With GGA-PBE, we obtain for Pb₃ZrTi₂O₉ [Cmm2] (ε_[010] = +1.2%, uniaxial) an E_strained − E_unstrained of 0.801 meV atom⁻¹ and an applied uniaxial stress (σ > 0 for tension) of 1.427 GPa.
In the lab, Al0.5In0.5N (alloy, wurtzite, P63mc) shows an optical gap of 2.56 eV (film, sputtered on sapphire, degenerate n-type 10^20-10^21 cm-3, Burstein-Moss shifted). With HSE06+D3(BJ), we obtain for InAlN₂ [P3m1] a calculated band gap of 1.73 eV.
Calculations on LaB₆ [Pm-3m] ((001) in-plane biaxial strain of +3%, no out-of-plane cell relaxation) with GGA-PBE yield a calculated band gap of 0.00 eV.
With MACE-MPA-0+D3(BJ) (machine-learned potential), we obtain for CaB₆ [Pm-3m] (ε_[001] = -2.25%, uniaxial) an E_strained − E_unstrained of 5.532 meV atom⁻¹ and an applied uniaxial stress (σ > 0 for tension) of -8.068 GPa.
Calculations on B2 MgAg [Pm-3m] (same cell size and shape as MgMn) with LAK yield a density of states N(E) averaged over approximately EF ± 0.4 eV of 0.272 states/eV per atom.
With r²SCAN, we obtain for a 2D slab of InSbSe₃ an electron effective mass of 0.15 m_0.
Calculations on MoSi2-type Au₂Al (external pressure of 16 GPa) with GGA-PBEsol yield an a of 3.220 angstrom, a lattice parameter c of 8.585 angstrom, a ρ_calc of 15.71 g/cm^3, an average distance from each atom to its closest neighbor of 2.644 angstrom, a shortest bond length from Al to its first coordination sphere of 2.644 angstrom and a d_max from Al to its first coordination shell of 3.220 angstrom.
Calculations on GaAl₂B₃N₆ [Cm] with PBE+D3(BJ) (remark: doubtful) yield a mh* (harmonic average over directions) of 0.809 m_0.
When CuCl (F-43m) is measured, the band gap is 3.4 eV. Calculations on wurtzite CuCl [P6₃mc] with B3LYP yield a calculated min. direct gap of 2.006 eV.
With GGA-PBEsol, we obtain for IrRh₂Al₃ [C2/m] ((001) in-plane biaxial strain of -3.6%, no out-of-plane cell relaxation) a mean in-plane normal stress in the tension-positive convention of -23.78 GPa.
Calculations on BaSr₂Ti₃O₉ [P4/mmm] with DFT-LDA (remark: doubtful) yield a mh* (harmonic average over directions) of 1.127 m_0.
With GGA-PBEsol, we obtain for BaSrZr₂O₆ [P4/mmm] (ordering with P4/mmm symmetry, 67% of pairs unlike) a ρ_calc of 5.815 g/cm^3 and an average distance from each atom to its closest neighbor of 2.249 angstrom.
Calculations on Cd₂ZnS₂Se [P3m1] (ε_[11-20] = +1.2%, uniaxial) with GGA-PBE (remark: doubtful) yield an εs of 10.7.
Calculations on Heusler FeCo2Ge [Fm-3m] with MACE-MPA-0 (machine-learned potential) yield a volume of 11.8 Å³/atom.
With EAM (force field), we obtain for WMo₇ [P2/m] (biaxially strained by -0.8% in the (100) plane) an E_strained − E_unstrained of 2.882 meV atom⁻¹ and a mean in-plane normal stress in the tension-positive convention of -3.697 GPa.
Experimentally, GeO2 (P42/mnm) has a volume of 9.21 Å³/atom (diffraction). With SCAN, we obtain for rutile GeO₂ [P4₂/mnm] (initial structure: rutile) a volume of 9.3 Å³/atom.
Calculations on Co₃Ni₂Si₁₀ [Immm] with SevenNet-l3i5 (machine-learned potential) yield a bulk modulus of 180 GPa.
Calculations on GaAl₄P₅ [Imm2] (ε_[010] = +1%, uniaxial) with PBE0@PBE yield a calculated min. direct gap of 2.920 eV.
Calculations on Mn₂Ge₂Se₃Te [Pm] with SCAN yield a density of states N(E) averaged over approximately EF ± 0.2 eV of 0.072 states/eV per atom, a spin polarization ratio near the Fermi energy of 40.02 % and a highest spin moment of any atom of 4.371 μ_B.
In experiments on EuZrSe3 (Pnma), the volume is 24.99 Å³/atom (diffraction). Calculations on EuZrSe3 [Pnma] with PBE+U yield a volume of 26.1 Å³/atom.
Calculations on Ba₃SrMo₄O₁₆ [P1] (biaxially strained by +1.5% in the (010) plane) with PET-OMAD-S (machine-learned potential) yield a volume of 16.2 Å³/atom.
Calculations on PbCdH4 [P4/mmm] (at 8 GPa) with r²SCAN yield a calculated band gap of 0.00 eV.
With GGA-PBEsol, we obtain for InAlO₂ [R-3m] a ρ_calc of 6.235 g/cm^3, an average distance from each atom to its closest neighbor of 2.145 angstrom, an a of 2.900 angstrom, a lattice parameter c of 19.07 angstrom and an average In-site bond length (12 nearest neighbors) of 2.832 angstrom.
Calculations on NbWO₄ [Cmmm] ((001) in-plane biaxial strain of +3.6%, no out-of-plane cell relaxation) with GGA-PBEsol yield a density of states N(E) averaged over approximately EF ± 0.2 eV of 0.516 states/eV per atom, an E_strained − E_unstrained of 56.16 meV atom⁻¹ and a mean in-plane normal stress in the tension-positive convention of 20.61 GPa.